## Zn4TeSe3 (space group I-42m), (110) surface
r2SCAN meta-GGA results
surface energy: 0.38 J m-2

## tetragonal CaLaPt (space group No. 123)
r2SCAN meta-GGA results
atomic volume: 33.3 A^3/atom

## Na2SnTe4 (space group P21/c)
r2SCAN meta-GGA results
calculated Eg (direct): 1.04 eV

## (30-31) hexagonal FeGeSc surface (space group No. 189)
r2SCAN meta-GGA results
surface energy: 1.73 J m-2

## orthorhombic O5Ti2V (space group No. 63)
r2SCAN+U results
density ρ: 4.05 g/cm³
energy above the convex hull of competing phases: 31 meV per atom
density of states at the Fermi level: 0.13 per eV per atom

## (0001) hexagonal Ge6Mn6Sc surface (space group No. 191)
r2SCAN meta-GGA results
vacuum work function: 5.02 eV

## CaAlSiO4(OH) (space group P212121)
r2SCAN meta-GGA results
density ρ: 3.43 g/cm³
energy above the convex hull of competing phases: -1 meV per atom
cohesive energy: 5.93 eV atom⁻¹
observed: density = 3.42 g/cm³ (vuagnatite, calculated from X-ray cell)

## (0 1 0) orthorhombic AlFeHf surface (space group No. 63)
r2SCAN meta-GGA results
surface energy: 2.11 J m-2

## (1 0 -1) monoclinic MnNiSi2 surface (space group No. 4)
r2SCAN meta-GGA results
vacuum work function: 5.00 eV

## AuSiP (space group R3m)
r2SCAN meta-GGA results
density ρ: 6.98 g/cm³
energy above the convex hull of competing phases: -115 meV per atom
cohesive energy: 4.06 eV atom⁻¹

## BaNiH4 (space group Cmcm)
r2SCAN meta-GGA results
average H2 desorption energy for complete release: 1.26 eV per molecule
total mass fraction releasable as H2: 2.02 %

## (1 1 -2) monoclinic Ca5P8 surface (space group No. 12)
r2SCAN+rVV10 results
surface energy: 0.94 J m-2

## tetragonal Ba2F11Ga2K (space group No. 139)
HSE06 hybrid DFT results
calculated Eg (direct): 8.67 eV
calculated electronic band gap Eg with SOC included: 8.66 eV

## rock-salt scandium monophosphide
r2SCAN meta-GGA results
enthalpy of formation: -1.69 eV atom⁻¹
observed: formation enthalpy = -1.78 eV/atom (298 K, Knudsen effusion at 1767-2209 K)

## hexagonal AlNiS7Y3 (space group No. 173)
r2SCAN meta-GGA results
modulus of rigidity: 38 GPa
elastic modulus: 97 GPa

## (10-13) hexagonal CuGaHf surface (space group No. 194)
r2SCAN meta-GGA results
vacuum work function: 3.88 eV

## orthorhombic potassium beryllium phosphate (KBePO4) (space group No. 33)
r2SCAN meta-GGA results
density ρ: 2.72 g/cm³
energy above the convex hull of competing phases: -85 meV per atom
cohesive energy: 5.47 eV atom⁻¹

## monoclinic C2H6SeSCl2 (space group No. 8)
r2SCAN+rVV10 results
atomic volume: 14.0 A^3/atom

## monoclinic indium orthoniobate (InNbO4) (space group No. 13)
HSE06 hybrid DFT results
calculated Eg (direct): 5.02 eV
density ρ: 6.26 g/cm³
energy above the convex hull of competing phases: -42 meV per atom

## tetragonal Pb8Te (space group No. 139)
r2SCAN meta-GGA results
enthalpy of formation: -0.01 eV atom⁻¹

## (1 1 0) orthorhombic Al3FeTc2 surface (space group No. 47)
r2SCAN meta-GGA results
surface energy: 1.69 J m-2

## (1 1 0) monoclinic Cd2PSb3Sn2 surface (space group No. 5)
r2SCAN+rVV10 results
surface energy: 0.61 J m-2

## orthorhombic Cu3Se2TaTe2 (space group No. 35)
HSE06 with spin-orbit coupling results
calculated band gap Eg: 1.73 eV

## monoclinic CaFe2O12Si4 (space group No. 5)
derived from the RPA on the spins' coupling (on r2SCAN+U's orbitals) results
abs(ΔE_RPA) between FM and the lowest-lying non-FM ordering: 5.3 meV per magnetic atom